DFT results

crystal & symmetry & case & method & remark & result & measured \\
\hline
trigonal CsKAsF$_6$ & P3m1 & - & GGA-PBEsol & - & incompressibility 12 GPa & - \\
tetragonal HfCu$_2$Zn & P4/mmm & - & PET-MAD-S 1.6 (machine-learned potential) & - & heat of formation 0.0 eV atom⁻¹ & - \\
HfOsCoGa & F-43m & - & PET-OMat-S (machine-learned potential) & - & Voigt–Reuss–Hill shear modulus 76.63 GPa; Young's modulus (Voigt–Reuss–Hill average) 202.8 GPa; C$_{11}$ 274.1 GPa; C$_{12}$ 150.1 GPa; C$_{44}$ 88.32 GPa; Voigt-Reuss-Hill Poisson ratio ν$_{VRH}$ 0.323 & - \\
tetragonal Ca$_2$PdSn & P4/mmm & - & GGA-PBEsol & - & incompressibility 50 GPa & - \\
NaN3 & C2/m & - & r²SCAN & - & length of lattice vector a 6.125 angstrom; b 3.651 angstrom; c-axis length 5.200 angstrom; volumetric mass density 1.929 g/cm^3; average nearest-neighbor distance 1.492 angstrom; average bond length from Na to its 6 closest atoms 2.491 angstrom & a = 6.211, b = 3.658, c = 5.323 Å (on the paper's own axes); NaN3 (hexagonal, R-3m): density = 1.846 g/cm³ (293 K) \\
tetragonal Be$_2$Zn$_3$S$_4$Se & I-4m2 & [100], [001] shear strain component = +1.2% & evGW0@r²SCAN & - & calculated direct gap E$_g$,dir 4.326 eV & - \\
Be5Pt & F-43m & -3.6% biaxial strain in the (001) plane, other dimensions held & GGA-PBEsol & doubtful: the gap is so narrow that the bands may be crossed or inverted & calculated energy gap 0.1 eV & - \\
trigonal CsSbTeO$_6$ & P312 & - & MACE-MPA-0 (machine-learned potential) & without LO-TO splitting & highest optical phonon frequency at Γ 647 cm⁻¹ & - \\
rhombohedral H$_4$GeNCl$_3$ & R3 & - & HSE06+D3 & - & calculated energy gap 3.6 eV & - \\
tetragonal WPd$_4$ & I4/m & - & MACE-MPA-0 (machine-learned potential) & - & incompressibility 213 GPa & - \\
tetragonal AgCu$_5$ & P4/mmm & - & WC & - & cell volume per atom 12 A^3/atom & - \\
Sc3Ni2Zn & P4/mmm & +2.4% biaxial strain in the (100) plane, other dimensions held & PET-OMat-S (machine-learned potential) & - & wavenumber of the lowest-lying optical phonon at the Brillouin zone centre (negative if imaginary) 83.19 cm⁻¹ & - \\
orthorhombic PtCuPS$_2$ & Cmc2$_1$ & - & mTASK & - & hole conductivity effective mass (directional harmonic mean) 0.470 m₀ & - \\
tetragonal BeZnGe$_2$As$_4$ & I-42m & - & GGA-PBEsol & - & Voigt–Reuss–Hill shear modulus 45.07 GPa; Young's modulus (Voigt–Reuss–Hill average) 111.9 GPa; C$_{11}$ 116.5 GPa; C$_{12}$ 49.04 GPa; C$_{13}$ 51.17 GPa; C$_{33}$ 112.2 GPa & - \\
rhombohedral Ti$_3$In$_2$ & R-3m & - & GGA-PBEsol & - & C$_{13}$ 56.62 GPa; C$_{33}$ 186.3 GPa; C$_{44}$ 60.70 GPa; maximum spin magnetic moment on a single atom 0.638 μ_B; Voigt-Reuss-Hill Poisson ratio ν$_{VRH}$ 0.344; v$_L$ (polycrystal) 4.854 km s⁻¹ & - \\
tetragonal ScPd$_2$Sb & I4/mmm & - & HISS & - & calculated energy gap 0.0 eV & - \\
TaV2C & Cmcm & - & r²SCAN & - & volumetric mass density 10.39 g/cm^3; average nearest-neighbor distance 2.242 angstrom; length of lattice vector a 3.077 angstrom; b 8.831 angstrom; c-axis length 6.939 angstrom; average nearest-neighbor distance at the 15-coordinate Ta site 2.768 angstrom & - \\
cubic Lu$_4$Pd$_3$PtBi$_4$ & P-43m & - & r²SCAN & - & v$_L$ (polycrystal) 3.567 km s⁻¹; speed of sound (shear waves, polycrystal) 1.898 km s⁻¹; Debye temperature from elastic wave velocities 218.6 K & - \\
rhombohedral In$_3$GaPSb$_3$ & R3m & external pressure of 1 GPa & r²SCAN & - & wavenumber of the lowest-lying optical phonon at the Brillouin zone centre (negative if imaginary) 29.13 cm⁻¹ & - \\
Nb2MoO8 & P1 & - & SevenNet-l3i5 (machine-learned potential) & - & Voigt–Reuss–Hill shear modulus 46.03 GPa; Young's modulus (Voigt–Reuss–Hill average) 122.5 GPa; Voigt-Reuss-Hill Poisson ratio ν$_{VRH}$ 0.331; v$_L$ (polycrystal) 6.582 km s⁻¹; speed of sound (shear waves, polycrystal) 3.311 km s⁻¹; Debye temperature from elastic wave velocities 450.9 K & - \\
tetragonal ordered AlP$_{0.6}$As$_{0.4}$ & I-4m2 & - & r²SCAN & - & hole conductivity effective mass (directional harmonic mean) 0.353 m₀; Voigt–Reuss–Hill shear modulus 49.36 GPa; Young's modulus (Voigt–Reuss–Hill average) 124.1 GPa; C$_{11}$ 160.7 GPa; C$_{12}$ 32.19 GPa & - \\
GeSi11 & P-4m2 & - & GFN1-xTB (tight binding) & - & hole conductivity effective mass (directional harmonic mean) 0.306 m₀; Voigt–Reuss–Hill shear modulus 45.53 GPa; Young's modulus (Voigt–Reuss–Hill average) 115.5 GPa; C$_{11}$ 150.8 GPa; C$_{12}$ 37.91 GPa & - \\
triclinic MgCdGe$_2$Bi$_3$As & P1 & - & r²SCAN & doubtful: it includes the strain energy of another functional's geometry & heat of formation 0.0 eV atom⁻¹ & - \\
orthorhombic AgIn$_2$NiBi$_2$ & F222 & - & GGA-PBEsol & - & near-Fermi-level density of states (DOS, window half-width ≈ 0.4 eV) 0.465 states/eV per atom & - \\